| Compound | Space group | System | Method | Remark | Result | lab value |
|---|---|---|---|---|---|---|
| Fe9O10 | P-1, no. 2 | - | r²SCAN+U | - | volume 10.6 Å³/atom | - |
| Pr2CuFeO6 | P2_1/c, no. 14 | - | r²SCAN+U+rVV10 | - | volume 11.6 Å³/atom | - |
| SrSi3 | I4/mmm, no. 139 | - | the RPA on formation and cohesion (on r²SCAN's orbitals) | - | atomisation energy per atom within the random phase approximation (RPA) 3.86 eV atom⁻¹; compound formation energy from RPA total energies -0.127 eV atom⁻¹ | - |
| In3VO6 | R-3, no. 148 | - | HSE06 hybrid DFT | - | ΔH_f -1.89 eV atom⁻¹ | - |
| MnGa2 | P4/mmm, no. 123 | - | r2SCAN meta-GGA | - | total magnetic moment per atom 0.00 μB per atom | - |
| FeSb2 | Pnnm | - | r2SCAN meta-GGA | - | volume 21.1 Å³/atom | volume 20.94 Å³/atom (diffraction) |
| Cs2K5O2Br3 | I4/mmm, no. 139 | - | r²SCAN+rVV10 | - | total magnetic moment per atom 0.00 μB per atom | - |
| Ga8O5(BO4)(BO3)3(100) | Cm, no. 8 | - | r2SCAN meta-GGA | may be polar | surface energy γ 0.92 J/m^2 | - |
| Mg2Au3Ga(10-10) | P-3m1, no. 164 | - | r2SCAN meta-GGA | perhaps lowered by a distortion | surface energy γ 0.80 J/m^2 | - |
| Ta2Cu2Be15 | R-3m, no. 166 | - | r2SCAN meta-GGA | - | shear elastic modulus 147 GPa; Young's modulus (Y) 336 GPa | - |
| Y2TiWO8 | C2, no. 5 | - | G0W0 from r²SCAN, before the exciton | - | one-shot GW bandgap before subtracting the exciton binding energy 4.81 eV | - |
| LiPN2 | I-42d, no. 122 | - | r²SCAN+rVV10 | - | total magnetic moment per atom 0.00 μB per atom | - |
| gallium arsenate (GaAsO4) | C222_1, no. 20 | - | r2SCAN meta-GGA | - | ρ 3.90 g/cm3; decomposition energy ΔE_d (compound minus competing phases) 13 meV atom⁻¹; cohesive energy E_c 4.48 eV atom⁻¹ | GaAsO4 (hexagonal, P3121): density 4.2 g/cm³ |
| spinel manganese ferrite | Fd-3m, no. 227 | - | the RPA on the spins' coupling (on r²SCAN+U's orbitals) | - | RPA energy difference ΔE = E(AFM) − E(FM) -161 meV per magnetic atom; superexchange interaction via one bridging anion in the random-phase approximation -20.2 meV | - |
| phosphorus pentasulfide (P4S10) | P-1, no. 2 | (21-1) slab | r²SCAN+D4 | - | surface energy γ 0.11 J/m^2 | - |
| Rb4CuSi2O7 | P-1, no. 2 | - | r²SCAN+U | - | ΔH_f -2.32 eV atom⁻¹ | - |
| Ag2In2SeS3 | C2, no. 5 | - | derived from the RPA on the volume (on r²SCAN's orbitals) | - | density (RPA) 5.12 g/cm3 | - |
| Li2SrSiSe4(100) | I-42m, no. 121 | - | r²SCAN+rVV10 | - | surface energy γ 0.52 J/m^2 | - |
| Nd2NiO4 | Cmce | - | r²SCAN+U | 4f moments left out | total magnetic moment per atom 0.00 μB per atom | - |
| lithium tin trichloride (LiSnCl3) | R3c, no. 161 | - | r²SCAN+rVV10 | - | volume 24.3 Å³/atom | - |
| V3AsN | Cmcm | - | r2SCAN meta-GGA | - | ΔH_f -0.86 eV atom⁻¹ | - |
| SrCaCu(PO4)2 | Cm, no. 8 | double counting: fixed, bands: pbesol, kelvin: 600 | PBEsol+DMFT at 600 K with a fixed double counting, paramagnetic | - | maximum single-axis long-lived local moment of the paramagnetic phase from DMFT 0.80 μB; maximum root-mean-square z component of the instantaneous local moment in DMFT 0.90 μB | - |
| SbTeBr(10-13) | P3m1, no. 156 | - | r²SCAN+rVV10 | - | surface energy γ 0.30 J/m^2 | - |
| LiCuIn2S4 | I-4 | - | r²SCAN+rVV10 | - | ΔH_f -0.87 eV atom⁻¹ | - |
| Sr2HfS4 | Pbca, no. 61 | - | HSE06 hybrid DFT | - | calculated energy gap 2.41 eV | - |
| BaSeF | Cmce | - | HSE06 hybrid DFT | - | calculated energy gap 2.00 eV | - |
| α-cobalt orthosilicate | - | - | r²SCAN+U | - | ρ 4.70 g/cm3; decomposition energy ΔE_d (compound minus competing phases) -20 meV atom⁻¹ | density 4.719 g/cm³ (olivine, X-ray cell) |
| Cs3AuSn4(010) | Pmmn, no. 59 | - | r2SCAN meta-GGA | - | surface energy γ 0.18 J/m^2 | - |
| RbLiMoO4 | Cc | (11-1) surface | r2SCAN meta-GGA | - | surface energy γ 0.34 J/m^2 | - |
| SrCrF4 | I4/mcm, no. 140 | - | the RPA on a reaction (on r²SCAN's orbitals) | - | RPA-calculated mean Li half-cell voltage on discharge to 1.5 V 2.32 V | - |
| ScIr2O6 | P-31m, no. 162 | - | r2SCAN meta-GGA | - | ΔH_f -1.60 eV atom⁻¹ | - |
| NbCuSi(110) | P4/nmm, no. 129 | - | r2SCAN meta-GGA | - | surface energy γ 2.12 J/m^2 | - |